First-principles data

orthorhombic Sb<sub>4</sub>Se<sub>3</sub> (Pnma) was studied in rVV10, where its calculated bandgap energy equals 0.8 eV.
Cs3TaSeTe3 (R3m) was studied in DSH, where its calculated bandgap energy equals 3.3 eV.
Within HSE06, orthorhombic GaBNP (Pmc2<sub>1</sub>) (-3.6% uniaxial strain parallel to [100]) is found to have a calculated bandgap energy of 1.2 eV.
tetragonal Na<sub>2</sub>GeN<sub>2</sub> (I4/mmm) (-0.75% isotropic strain within the (100) plane) was studied in HSEsol, where its calculated bandgap energy equals 1.4 eV.
trigonal HfZr<sub>2</sub>SiC<sub>4</sub> (P3m1) (-1.5% isotropic strain within the (11-20) plane) was studied in DD-r2SCANH, where its calculated bandgap energy equals 1.3 eV.
ScAlN2 (P-3m1) was studied in PBEsol0, where its calculated bandgap energy equals 1.9 eV.
orthorhombic Sc<sub>2</sub>Se<sub>2</sub>Te (Immm) was studied in HSE12, where its calculated bandgap energy equals 1.7 eV.
orthorhombic B<sub>3</sub>P<sub>2</sub>Sb (Imm2) (6 GPa) was studied in GLLB-SC, where its calculated bandgap energy equals 0.8 eV.
hexagonal CaRhP (P-6m2) was studied in PBEsol+DMFT, where its calculated bandgap energy equals 0.0 eV.
Within HSE06, orthorhombic Ca<sub>3</sub>SSe<sub>2</sub> (Immm) is found to have a calculated bandgap energy of 3.1 eV.
Within LDA, tetragonal Pt<sub>8</sub>NiPd (P4/m) (+1.6% isotropic strain within the (001) plane) is found to have a calculated bandgap energy of 0.0 eV.
Within DD-r2SCANH, Fr2AsIBr4 (I4mm) is found to have a calculated bandgap energy of 4.4 eV.
rhombohedral Mg<sub>2</sub>Hg<sub>3</sub>STe<sub>4</sub> (R3m) was studied in LDA, where its calculated bandgap energy equals 0.0 eV.
rhombohedral KBiSe<sub>2</sub> (R3m) (6 GPa) was studied in HSE06, where its calculated bandgap energy equals 1.8 eV. In experiments on KBiSe2 (R-3m), the optical gap is 1.09 eV (at room temperature, by diffuse reflectance, on a powder).
Within HSE06, tetragonal ScSbTe (P4/nmm) (keeping the ScSbSe lattice) is found to have a calculated bandgap energy of 0.0 eV.
Within HSE06, rhombohedral RbLaSeTe (R3m) is found to have a calculated bandgap energy of 2.5 eV.